DFT results

Task: estimate the r2SCAN+rVV10 result for Sr4SbS2 [Cmcm, orthorhombic].
Answer: atomic volume 32.4 Å³/atom

Q: What does r²SCAN give for Y2B5 [C2/c, monoclinic]?
A: The atomic volume is 12.6 Å³/atom.

Q: What does r²SCAN give for DyP5 [P21/m]?
A: The atomic volume is 20.3 Å³/atom.

Q: What does r²SCAN give for Ac2ZrN2S2 [I4/mmm, tetragonal]?
A: The atomic volume is 20.5 Å³/atom.

Task: estimate the r²SCAN result for CeHg2 [P6/mmm, hexagonal].
Answer: atomic volume 25.0 Å³/atom
Experiment gives it a volume of 24.96 Å³/atom (diffraction).

Task: estimate the r²SCAN result for Nb4Sn2CN [P-3m1].
Answer: atomic volume 15.8 Å³/atom

Q: What does r²SCAN give for CaRhZn [Pnma, orthorhombic]?
A: The atomic volume is 19.1 Å³/atom.

Q: What does r²SCAN give for KNOF2 [Pnma, orthorhombic]?
A: The atomic volume is 15.7 Å³/atom.

Task: estimate the r²SCAN result for MgAu4Zn2Al [R-3m, rhombohedral].
Answer: atomic volume 16.1 Å³/atom

Task: estimate the r²SCAN result for LaPt3AuB [P6/mmm, hexagonal].
Answer: atomic volume 17.2 Å³/atom

Q: What does r²SCAN give for BaCeAu2Sn2 [P-3m1]?
A: The atomic volume is 28.3 Å³/atom.

Q: What does r²SCAN give for Ca3Fe2N4 [Imm2]?
A: The atomic volume is 16.2 Å³/atom.

Q: What does r2SCAN+rVV10 give for La4CuAu2Sb8 [I-42m, tetragonal]?
A: The atomic volume is 27.1 Å³/atom.

Task: estimate the r2SCAN+rVV10 result for RbAgMg2Br6 [C2/c, monoclinic].
Answer: atomic volume 33.3 Å³/atom

Task: estimate the r2SCAN+rVV10 result for CaY2O2 [I4/mmm, tetragonal].
Answer: atomic volume 26.1 Å³/atom

Q: What does r²SCAN give for Rb3CuF5 [P4/mbm, tetragonal]?
A: The atomic volume is 19.0 Å³/atom.